DFT results

thorium nitride bromide (No. 129)
functional: DFT-r2SCAN
clamped-ion dielectric permittivity ε(∞): 5.38
lowest Γ-point optical vibrational wavenumber: 70 cm⁻¹
ω_max(Γ) with LO–TO splitting: 634 cm⁻¹
lowest principal value of static εr: 8.53

Na₂AuSb (No. 63)
functional: DFT-r2SCAN
calculated direct gap Eg^dir: 0.60 eV

Rb₂LiNiH₆ (No. 164)
functional: DFT-r2SCAN
net magnetic moment μ: 0.10 Bohr magnetons per atom

Li₂CuAlP₂ (No. 122)
functional: DFT-r2SCAN
static relative permittivity: 12.7

ScAlCO (No. 166)
functional: DFT-HSE06
formation energy from the elements: -1.84 eV atom⁻¹

SrNiF6 (R-3m)
functional: r²SCAN+U
average volume per atom: 12.1 Å³/atom
expt.: volume = 12.02 Å³/atom (diffraction)

LiHfCu₄ (No. 216)
functional: DFT-r2SCAN
bandwidth of hyperbolic dispersion: 0.00 eV
CIELAB chroma C*ab: 10
CIE 1976 lightness (L*): 81
redness (a*): 2
b* (yellowness/blueness): 10
minimum plasma frequency over polarization directions: 4.37 eV

ThRuSn (Pnma)
functional: DFT-r2SCAN
average volume per atom: 22.8 Å³/atom

LiTi₂N₃ (No. 71)
functional: DFT-r2SCAN
formation energy from the elements: -1.61 eV atom⁻¹

CsGeH₃ (No. 160)
functional: DFT-r2SCAN
formation energy from the elements: -0.20 eV atom⁻¹

LuHSe (P-6m2)
functional: DFT-r2SCAN
average volume per atom: 15.7 Å³/atom

Rb₄Ba₅W₇O₂₈ (No. 81)
functional: DFT-r2SCAN
clamped-ion dielectric permittivity ε(∞): 2.99
lowest Γ-point optical vibrational wavenumber: 14 cm⁻¹
ω_max(Γ) with LO–TO splitting: 947 cm⁻¹

InSbS2 (Pc)
functional: DFT-r2SCAN
clamped-ion dielectric permittivity ε(∞): 11.54
lowest Γ-point optical vibrational wavenumber: 42 cm⁻¹
ω_max(Γ) with LO–TO splitting: 359 cm⁻¹
average polar-mode frequency ⟨ω⟩: 66 cm⁻¹

LiAcTi₂O₆ (No. 25)
functional: DFT-HSE06
calculated Eg: 3.74 eV

Cs2HgO2 (I4/mmm)
functional: DFT-HSE06
calculated direct gap Eg^dir: 3.58 eV

RbFeS2 (Immm)
functional: r²SCAN+rVV10
electron density-of-states effective mass: 9.08 m_e
effective electron mass mn* in the direction of lowest mass: 2.85 m_e
electron effective mass in the heaviest direction: 48.12 m_e
CB to CB+1 separation ΔE at the CBM k-point: 0.13 eV
hole DOS mass: 2.64 m_e
mh* along the lightest direction: 0.69 m_e